DFT results

Crystal	Space group	Case	experiment	Theory	Remark	Result
GaAl2BN4	Aem2	neutral B-on-Al antisite (site 1 of 2), 32-atom cell, from the pure elements	-	DFT (PBE)	-	defect formation energy 2.46 eV
rhombohedral HfGe<sub>2</sub>N<sub>4</sub>	R3m, No. 160	neutral vacancy on the Hf sublattice (V<sub>Hf</sub>) (6-fold site), 28-atom simulation cell, with respect to the elemental phases	-	DFT (PBEsol)	-	defect formation energy 11.03 eV
monoclinic ordered Al<sub>0.75</sub>Ga<sub>0.25</sub>N	Pm, No. 6	-	-	DFT (PBE)	-	shear modulus (Hill average) 116.7 GPa; Young's modulus (Hill average) 290.2 GPa; Poisson's ratio (Hill average) 0.244; Vickers hardness (empirical estimate) 17.61 GPa; longitudinal speed of sound in a polycrystal 9.361 km/s; transverse speed of sound in a polycrystal 5.447 km/s
cubic MnFePdSi(110) slab	F-43m, No. 216	d<sub>slab</sub> = 4.1 Å	-	PW91	-	net moment 1.28 μB per atom
GeBi<sub>2</sub>Te<sub>4</sub>	-	As on the Te site (As<sub>Te</sub>) (next to 3 Bi) in a sheet, sublattice concentration 1/16	-	DFT (r2SCAN)	doubtful	work function 5.13 eV
trigonal ordered Zn<sub>0.5</sub>Mg<sub>0.5</sub>Se<sub>0.5</sub>Te<sub>0.5</sub>	P3m1, No. 156	neutral interstitial Te (Te<sub>i</sub>), calculated in a cell of 36 atoms	-	DFT (PBE)	-	largest shift of a host atom 1.526 Å
rhombohedral LaYB<sub>6</sub>C<sub>6</sub>	R3m, No. 160	-	-	optB88-vdW	-	density of states within about 0.4 eV of the Fermi level 0.183 states/eV per atom
TiGeSi	P2/c	-	-	DFT (PBE)	-	shortest distance between two atoms 2.513 Å
trigonal PbSi<sub>5</sub>Ge<sub>6</sub>	P3m1, No. 156	Ga on the Si site (Ga<sub>Si</sub>) (site 3 of 5), 5% Ga doping	-	DFT (PBE)	-	density of states within about 0.4 eV of the Fermi level 0.093 states/eV per atom
orthorhombic Fe<sub>2</sub>SiP(010) slab	Pmc2<sub>1</sub>, No. 26	d<sub>slab</sub> = 5.9 Å	-	DFT (PBEsol)	doubtful	mean distance to the nearest neighbour 2.151 Å; distance between the film's outermost nuclei 4.950 Å; shortest distance between two atoms 2.097 Å
orthorhombic ordered TiVSi<sub>1.5</sub>Ge<sub>0.5</sub>	Fmm2, No. 42	-	-	PET-OMat-S (machine-learned potential)	-	shear modulus (Hill average) 59.90 GPa; Young's modulus (Hill average) 157.5 GPa; highest zone-centre vibration of the computed cell 414.7 cm⁻¹; energy of mixing from TiVGe2 and TiVSi2 in the Pmm2 structure 9.373 meV/atom; Poisson's ratio (Hill average) 0.315; longitudinal speed of sound in a polycrystal 6.587 km/s
diamond-cubic germanium(001) slab	-	film thickness: 8.5 Å, termination: H	-	optB88-vdW	-	electron affinity 3.77 eV
alpha-germanium selenide	-	ultrathin sheet, 3-layer slab	GeSe (Pnma): electron affinity = 4.27 eV (ionisation energy less the band gap)	rev-vdW-DF2	-	electron affinity 3.83 eV
sphalerite-type cadmium telluride	-	Se on the Te site (Se<sub>Te</sub>), sublattice concentration 1/16	-	DFT (PBEsol)	-	lattice constant a 6.463 Å; mean distance from the doped site to its 4 nearest neighbours 2.664 Å; change in volume per atom -1.161 %
cubic Pb (lead)	Fm-3m, No. 225	-	volume = 30.33 Å³/atom (diffraction)	DFT (r2SCAN)	-	volume 31.1 Å³ per atom
monoclinic Sb2SSeTe	#11	(010) face, film 6.1 angstroms in thickness	-	HSEsol	doubtful: the cell's symmetry or starting geometry may have kept it from a lower structure	calculated smallest direct gap 0.301 eV
tetragonal Co<sub>2</sub>ZrSi<sub>2</sub>(100) slab	I4/mmm, No. 139	d<sub>slab</sub> = 5.6 Å	-	PW91	doubtful: it includes the strain energy of another functional's geometry	surface energy 2.51 J/m²
triclinic ordered Sb<sub>2</sub>Se<sub>1.5</sub>Te<sub>1.5</sub>(110) slab	P-1, No. 2	d<sub>slab</sub> = 7.0 Å	-	DFT (PBE)	-	ionization potential 4.87 eV
LuOBiS2	P4/nmm	-	-	SevenNet-l3i5+D3(BJ) (machine-learned potential)	-	volume 20.6 Å³ per atom
trigonal GeC (germanium carbide)	P3m1, No. 156	neutral vacancy on the Ge sublattice (V<sub>Ge</sub>) (site 4 of 5), calculated in a cell of 30 atoms	-	DFT (PBEsol)	-	largest spin moment on one atom 0.376 μB
InSbTe3	R3m	sheet, 3 layers	-	PBE+D3(BJ)	doubtful	work function 5.11 eV
Rb4PdPtC4	C2/m	-	-	DFT (PBEsol)	-	transverse speed of sound in a polycrystal 1.914 km/s; elastic Debye temperature 215.8 K
Au	Im-3m	(111) surface, 3.7 Å film	Au (Fm-3m): mean surface energy = 1.39 J/m² (at melting point)	DFT (PBEsol)	-	surface energy 1.35 J/m²
monoclinic ordered Sn<sub>1.5</sub>Ge<sub>0.5</sub>SiN<sub>4</sub>	Pm, No. 6	Sb on the Si site (Sb<sub>Si</sub>) (site 1 of 2), sublattice concentration 1/4	-	DFT (LDA)	-	lattice constant a 8.109 Å; lattice constant b 3.241 Å; lattice constant c 8.362 Å; mean distance from the doped site to its 4 nearest neighbours 2.012 Å; change in volume per atom 4.054 %